formula  symmetry  system  experiment  method  mean atomic volume [Å³/atom]
orthorhombic Ag13In3  Amm2, orthorhombic  -1% axial strain in the [100] direction  -  hybrid DFT (HSE06)  18.5
chalcopyrite CuInS2  I-42d  -  volume 21.04 Å³/atom (diffraction)  BEEF-vdW  22.3
hexagonal NiRu7  P-6m2, hexagonal  -1% (10-10) biaxial strain  -  DFT (r2SCAN)  13.1
Nb2MoGa2  P4/mbm  -  -  DFT-PBEsol  15.9
monoclinic Hg5La2Zn3  C2, monoclinic  -  -  MACE-MPA-0 (machine-learned potential)  24.1
orthorhombic LaSi2SrZn2  Pmma, orthorhombic  -  -  DFT (r2SCAN)  23.1
trigonal Co2RuSi5Ti  P3m1, trigonal  -  -  DFT-PBEsol  13.9
In7Te10  R32  at 6 GPa  In7Te10 (R32) at ambient pressure: volume 35.52 Å³/atom (diffraction)  DFT (r2SCAN)  31.4
monoclinic LuMoO4  C2/c, monoclinic  -  -  DFT (r2SCAN)  11.8
monoclinic Ag2O4SiZn  Pc, monoclinic  +0.8% (001) biaxial strain  unstrained Ag2O4SiZn (Pc): volume 12.98 Å³/atom (diffraction)  DFT (r2SCAN)  13.1
TaNb2MoCo8  P3m1  at 10 GPa  -  PET-OMat-S (machine-learned potential)  12.0
Al2Se3  I41md  -  Al2Se3 (Cc): volume 24.63 Å³/atom (diffraction)  DFT-PBEsol  27.2
trigonal CoPdPtTe6  P312, trigonal  -  -  MACE-MPA-0 (machine-learned potential)  25.1
SrNiRuSn2  P4/nmm  -  -  DFT-PBEsol  21.2
orthorhombic Fe3MnNiPd3  Pmm2, orthorhombic  +0.8% (001) biaxial strain  -  DFT-PBEsol  13.0
Sr2Bi2O7  C2/m  -  -  PET-OMat-S (machine-learned potential)  20.3
tetragonal AsCu3Te4  I-42m, tetragonal  -  -  optB88-vdW  28.3
monoclinic O2SSeTe2  Pm, monoclinic  +2% (001) biaxial strain  -  r2SCAN+D3(BJ)  20.0
hexagonal Re3Se2Te4  P-6m2, hexagonal  -  -  rev-vdW-DF2  24.6
orthorhombic CoReS4  Cmmm, orthorhombic  -  -  PET-OMAD-S (machine-learned potential)  16.1
HfZrCr4  P-3m1  -  -  DFT-PBEsol  14.5
Cs2Cu2Cd2Se3S  Cm  +2.25% uniaxial strain along [100]  -  DFT-PBEsol  28.1
cubic GeMo3  Pm-3m, cubic  -  -  DFT (r2SCAN)  15.3
cubic CoIrMnSn  F-43m, cubic  -  -  MACE-MPA-0 (machine-learned potential)  14.8